Calculated properties

Ba₂CoN₂ [C2/m]
functional: MACE-MPA-0 (machine-learned potential)
remark: without LO-TO splitting
highest zone-center phonon: 513 cm⁻¹

Cu11Al [P-62m]
functional: DFT (r2SCAN)
volume: 11.7 Å³ per atom

In2GaTe2Se [I4mm], neutral Se-on-Te antisite (next to 1 Ga and 5 In), 30-atom cell, from the pure elements
functional: PET-OMat-S (machine-learned potential)
formation energy: -0.33 eV

BaBi₃Pd₂ [R3̄m], neutral hydrogen interstitial (Hᵢ), 24-atom host supercell
functional: DFT (r2SCAN)
density of states within about 0.4 eV of the Fermi level: 0.365 states/eV per atom

Ag₃S₈Zr₃ [R3̄m], lithium dopant on a silver site (Li_{Ag}) (6-fold site), substitution level 1/6
functional: DFT (r2SCAN)
density of states within about 0.4 eV of the Fermi level: 0.210 states/eV per atom

GeTi₂(101̄0) slab [P6₃/mmc], slab thickness = 11.6 Å
functional: DFT (LDA)
theoretical band gap: 0.00 eV

Ag₂GeSTe₂(100) slab [Cmc2₁], slab thickness = 19.5 Å
functional: DFT (r2SCAN)
ionization energy: 5.10 eV

In₂MnO₈Te(010) slab [Cmmm], slab thickness = 10.4 Å
functional: DFT (r2SCAN)
largest spin moment on one atom: 2.715 μB

As₅ScY₄ [I4/m], calcium dopant on a scandium site (Ca_{Sc}), substitution level 1/4
functional: BEEF-vdW
remark: doubtful: it includes the strain energy of another functional's geometry
substitution energy: 0.48 eV

In₈IrLa₂ [Cmmm]
functional: DFT (r2SCAN)
lattice constant a: 6.679 Å
lattice constant b: 6.706 Å
lattice constant c: 12.40 Å

ScInS2 [P63/mmc], (11-20) surface, 5.5 Å film
functional: r2SCAN+SOC
remark: doubtful: it includes the strain energy of another functional's geometry
surface energy: 0.68 J/m²

In6GaP3As4 [R3m]
functional: vdW-DF3-opt2
formation energy: -0.20 eV per atom

BaBiSr [P4/nmm]
functional: PET-OMat-S (machine-learned potential)
bulk modulus: 21 GPa

CrNPdW₂ [P4/mmm]
functional: OFR2
density of states within about 0.4 eV of the Fermi level: 0.884 states/eV per atom

HfMoO4 [I41/amd]
functional: DFT-PBEsol
elastic constant C44: 96.88 GPa
largest spin moment on one atom: 1.381 μB
Poisson's ratio (Hill average): 0.294
longitudinal speed of sound in a polycrystal: 7.046 km/s
transverse speed of sound in a polycrystal: 3.803 km/s
elastic Debye temperature: 581.8 K

TeBiCl [Cmc21]
functional: r2SCAN+D3(BJ)
hole mass (harmonic mean over directions): 0.843 m_e

Sb₂Ti₈Zn [C2/m]
functional: DFT-PBEsol
density of states within about 0.4 eV of the Fermi level: 1.140 states/eV per atom
shear modulus (Hill average): 36.34 GPa
Young's modulus (Hill average): 98.66 GPa
Poisson's ratio (Hill average): 0.357
longitudinal speed of sound in a polycrystal: 5.172 km/s
transverse speed of sound in a polycrystal: 2.436 km/s

Na₂O₆Si₂Zn [Fdd2]
functional: PBE0
theoretical widest gap near the Fermi level: 6.616 eV
theoretical gap between filled and empty levels: 6.616 eV

ordered SnS₀.₅Se₀.₅ [R3m], neutral vacant selenium site (Va_{Se}), 28-atom host supercell, chemical potentials taken from the elemental phases
functional: r2SCAN+rVV10
formation energy: 2.17 eV

Ge₂N₂S [Cmc2₁]
functional: SevenNet-0 (machine-learned potential)
elastic Debye temperature: 396.7 K

C₂SiTi [P4̄m2], neutral titanium-on-silicon antisite defect (Ti_{Si}), 32-atom host supercell, chemical potentials taken from the elemental phases
functional: DFT (r2SCAN)
formation energy: 0.18 eV

AgAlS₂(100) slab [Pna2₁], slab thickness = 9.9 Å
functional: DFT-PBEsol
theoretical smallest direct gap: 1.740 eV
experiment: bulk AgAlS2 (I-42d): band gap = 3.13 eV (single crystal, room-temperature gap)

InCuGa2O4 [P-6m2], (11-20) surface, 4.5 Å film
functional: hybrid DFT (HSE06)
theoretical band gap: 0.95 eV

ordered AgGa₀.₅Al₀.₅Se₂ [I4̄], neutral silver-on-gallium antisite defect (Ag_{Ga}), 32-atom host supercell
functional: DFT (LDA)
theoretical widest gap near the Fermi level: 0.684 eV
theoretical gap between filled and empty levels: 0.000 eV